{"formula": "double perovskite strontium copper tungstate", "experimental value": "a = 5.429, c = 8.417 Å (powder XRD)", "xc": "r2SCAN", "unit-cell edge length a [Å]": 5.389, "c [Å]": 8.604, "density ρ [g/cm^3]": 6.894, "avg. NN distance rNN [Å]": 2.071}
{"formula": "CaMg2MnSe4", "sg": "Fmmm", "xc": "HSE06", "unit-cell edge length a [Å]": 5.629, "c [Å]": 11.07, "density ρ [g/cm^3]": 4.352, "avg. NN distance rNN [Å]": 2.724}
{"formula": "Sr2Cu2Al", "sg": "R-3m", "case": "+2.4% biaxial strain in the (0001) plane", "xc": "r2SCAN", "unit-cell edge length a [Å]": 4.370, "c [Å]": 27.81, "density ρ [g/cm^3]": 3.566, "avg. NN distance rNN [Å]": 2.704, "shortest Cu–neighbor distance in the first coordination shell [Å]": 2.554, "longest Cu–neighbour distance in the first coordination sphere [Å]": 2.642}
{"formula": "hafnium tin platinum selenide HfSnPt2Se8", "sg": "C2/m", "xc": "r²SCAN+rVV10", "unit-cell edge length a [Å]": 23.90, "length of lattice vector b [Å]": 3.746, "c [Å]": 6.564, "density ρ [g/cm^3]": 7.742, "avg. NN distance rNN [Å]": 2.597, "lattice angle β of the conventional cell [°]": 105.7}
{"formula": "Cd7HgS7Se", "sg": "R3m", "case": "+1% [0001] uniaxial strain", "xc": "r2SCAN", "unit-cell edge length a [Å]": 4.173, "c [Å]": 82.92, "density ρ [g/cm^3]": 5.144, "avg. NN distance rNN [Å]": 2.561, "shortest Se–neighbor distance in the first coordination shell [Å]": 2.646, "longest Se–neighbour distance in the first coordination sphere [Å]": 2.662}
{"formula": "RhPt3 intermetallic", "sg": "Pm-3m", "xc": "r2SCAN", "unit-cell edge length a [Å]": 3.906, "density ρ [g/cm^3]": 19.18, "avg. NN distance rNN [Å]": 2.762, "shortest Pt–neighbor distance in the first coordination shell [Å]": 2.762, "longest Pt–neighbour distance in the first coordination sphere [Å]": 2.762}
{"formula": "CdHg4SeTe4", "sg": "Imm2", "case": "ε_biax = -3% in the (001) plane", "xc": "r2SCAN", "unit-cell edge length a [Å]": 4.456, "length of lattice vector b [Å]": 22.25, "c [Å]": 6.743, "density ρ [g/cm^3]": 7.471, "avg. NN distance rNN [Å]": 2.754, "shortest Cd–neighbor distance in the first coordination shell [Å]": 2.672}
{"formula": "Bi2TeO6", "sg": "Cmce", "xc": "r2SCAN", "unit-cell edge length a [Å]": 5.383, "length of lattice vector b [Å]": 16.64, "c [Å]": 5.388, "density ρ [g/cm^3]": 8.829, "avg. NN distance rNN [Å]": 2.058, "shortest Te–neighbor distance in the first coordination shell [Å]": 1.870}